Calculated properties

crystal & space group & case & theory & remark & result & lab value \\
\hline
ScLuO₃ & #12 & - & MACE-MPA-0+D3(BJ) (machine-learned potential) & - & bulk elastic modulus 149 GPa & - \\
ScInN2 & Pmn21 & +2.4% uniaxial strain along [001], other dimensions held & MACE-MPA-0 (machine-learned potential) & - & ΔE vs. the undeformed cell 4.435 meV/atom; axial stress under uniaxial loading (tensile positive) 3.812 GPa & - \\
ordered In₀.₁₂₅Al₀.₈₇₅N & #6 & - & HSE06@PBE & - & calculated direct band gap 4.084 eV & - \\
Co3Cu2 & P3m1 & +2% biaxial strain in the (0001) plane, other dimensions held & DFT-PBE & - & calculated VBM–CBM gap 0.00 eV & - \\
Al₂GaBAs₄ & #111 & +1.2% biaxial strain parallel to (001) & MACE-MPA-0 (machine-learned potential) & - & ΔE vs. the undeformed cell 1.928 meV/atom; average in-plane normal stress (+ tensile, − compressive) 1.216 GPa & - \\
MgCuO₂ & #156 & - & CHGNet 0.3.0 (machine-learned potential) & - & volume 11.9 A^3/atom & - \\
In2NP & P-6m2 & - & rVV10 & - & formation enthalpy 0.68 eV atom⁻¹ & - \\
Ge₂Sc₂Te₅ & #164 & - & PET-OMat-S (machine-learned potential) & doubtful: it includes the strain energy of another functional's geometry & formation enthalpy -0.66 eV atom⁻¹ & - \\
α-ZnSO₄ & - & uniaxial [010] strain of +1.6% & DFT-PBEsol & - & unit-cell parameter a 8.586 Å; unit cell dimension b 6.784 Å; c 4.758 Å; density ρ 3.869 g/cm3; mean NN distance 1.566 Å; min. S–1NN distance 1.476 Å & ZnSO4 (Pnma): a = 8.58, b = 6.73, c = 4.77 Å (diffraction, on the paper's own axes); unstrained ZnSO4 (zinkosite, Pnma): density 3.883 g/cm³ (298 K) \\
TaSi₃Ge₄ & #215 & - & PET-OMat-S (machine-learned potential) & - & Hill-averaged shear modulus G_H 26.95 GPa; VRH Young's modulus 71.44 GPa; second-order elastic constant C11 95.79 GPa; second-order elastic constant C12 54.47 GPa; second-order elastic constant C44 32.19 GPa; Poisson's ratio from the Hill-averaged bulk and shear moduli 0.326 & - \\
AlB7N8 & P-6m2 & - & r²SCAN+D3(BJ) & - & calculated VBM–CBM gap 2.99 eV & - \\
Fe₂Co₃Cu₃ & #99 & - & DFT (LDA) & doubtful: it includes the strain energy of another functional's geometry & formation enthalpy 0.11 eV atom⁻¹ & - \\